crystal; space group; case; theory; remark; result; observed
TlBr₂I; P6₃/mmc; -; DFT (LDA); -; calculated direct gap Eg,dir 1.401 eV; -
Al₃PAs₂; I4̄m2; (110) biaxial strain, ε = +1.6%; DFT (PBEsol); -; calculated direct gap Eg,dir 1.678 eV; -
OsSbS; P21/c; on the lattice of FeSbS; DFT (PBEsol); -; calculated direct gap Eg,dir 1.596 eV; unstrained OsSbS (P21/c): band gap = 1.2 eV (powder, 300 K, handbook value)
defect chalcopyrite HgGa2S4; I-4; -; hybrid DFT (HSE06); -; calculated direct gap Eg,dir 2.687 eV; smallest direct gap = 2.84 eV (thiogallate, 300 K, optical)
potassium thallium vanadium selenide K₂TlVSe₄; I4̄2m; uniaxial [001] strain of -2%; AK13; -; calculated direct gap Eg,dir 1.845 eV; -
La₂SrSe₂F₄; I4/mmm; -; DD-RSH-CAM; -; calculated direct gap Eg,dir 2.875 eV; -
Al₅InN₄Sb₂; R3; with the lattice vectors of InAl₅N₄As₂; HSE12; -; calculated direct gap Eg,dir 1.761 eV; -
magnesium mercury telluride MgHg₆Te₇; R3m; uniaxial [0001] strain of +1.6%; HISS; -; "calculated direct gap Eg,dir 0.454 eV; E(ε) − E(0) 1.637 meV/atom; axial stress under uniaxial loading (tensile positive) 0.960 GPa"; -
ZnAg₂SiS₂Te₂; Fmm2; -; DFT (r2SCAN); -; calculated direct gap Eg,dir 0.437 eV; -
gallium aluminum nitride GaAlN₂; R3m; +2% (101̄0) biaxial strain, out-of-plane dimension fixed; r²SCAN+rVV10; -; calculated direct gap Eg,dir 2.662 eV; -
rubidium lithium fluoride RbLi₂F₃; I4/mmm; -; DFT (LDA); -; calculated direct gap Eg,dir 7.689 eV; -
SOCl2; P21/m; at 4 GPa; DFT (LDA); -; calculated direct gap Eg,dir 3.203 eV; -
yttrium aluminum indium oxide Y₂AlInO₆; Cm; (100) biaxial strain, ε = -1%; DFT (r2SCAN); -; calculated direct gap Eg,dir 3.380 eV; -
BaMgTe2; Cmcm; -; HSE03; -; calculated direct gap Eg,dir 2.260 eV; -
gallium aluminum antimonide Ga₂AlSb₃; C222; -; PBEsol+D3; -; calculated direct gap Eg,dir 0.439 eV; -
Zn₂Hg₂Se₃Te; Cm; -; hybrid DFT (HSE06); -; calculated direct gap Eg,dir 0.732 eV; -
gold copper fluoride AuCuF₆; R3̄; -; HISS; -; calculated direct gap Eg,dir 1.384 eV; -
lithium thallium iodide Li₂TlI₃; P4̄m2; under an applied pressure of 4 GPa; DD-RSH-CAM+SOC; -; calculated direct gap Eg,dir 4.307 eV; -
YSc4GaN6; Pmmm; -; DFT (r2SCAN); -; calculated direct gap Eg,dir 0.692 eV; -
alpha-copper gallium oxide; -; -; hybrid DFT (HSE06); -; calculated direct gap Eg,dir 3.826 eV; CuGaO2 (Pna21): band gap = 1.47 eV (powder, diffuse reflectance absorption edge)
InGa6P5As2; R3m; -1.5% uniaxial strain along [11-20]; r²SCAN+rVV10; -; calculated direct gap Eg,dir 0.765 eV; -
silver bismuth gallium oxide Ag₂BiGaO₄; P3̄m1; -; M06-HF; -; calculated direct gap Eg,dir 9.004 eV; -
cesium tin hydride CsSnH; P2₁/m; -; TASK; -; calculated direct gap Eg,dir 1.460 eV; -
rock-salt SnTe; Fm-3m; -1.5% uniaxial strain along [001]; HISS; -; calculated direct gap Eg,dir 0.284 eV; unstrained SnTe (NaCl type, Fm-3m): band gap = 0.18 eV (300 K)
4H-silicon carbide; -; uniaxially strained by +2.4% along [112̄0], zero transverse strain; hybrid DFT (HSE06); -; calculated direct gap Eg,dir 4.391 eV; unstrained SiC (3C, F-43m): smallest direct gap = 6.0 eV (298 K)
Ga₂In₂STe₃; P3m1; (0001) biaxial strain, ε = -1.5%; rVV10; doubtful: the gap is so narrow that the bands may be crossed or inverted; calculated direct gap Eg,dir 0.121 eV; -
zinc hafnium nitride ZnHfN₂; P3m1; -; rSCAN; -; calculated direct gap Eg,dir 3.014 eV; -
CdHgSSe; R3m; -; hybrid DFT (HSE06); -; "calculated direct gap Eg,dir 0.745 eV; harmonic mean of the directional hole effective masses 0.185 m_e"; -
calcium zirconium selenide Ca₆ZrSe₈; Fm3̄m; -; DFT (LDA); -; calculated direct gap Eg,dir 1.530 eV; -
chalcopyrite zinc tin antimonide; -; -; hybrid DFT (HSE06); -; calculated direct gap Eg,dir 0.481 eV; band gap = 0.4 eV (chalcopyrite, 298 K)
lead mercury telluride Pb₆HgTe₇; I4/mmm; -; HISS+SOC; -; calculated direct gap Eg,dir 0.338 eV; -
indium aluminum oxide InAlO₃; R3c; -; hybrid DFT (HSE06); -; calculated direct gap Eg,dir 4.123 eV; -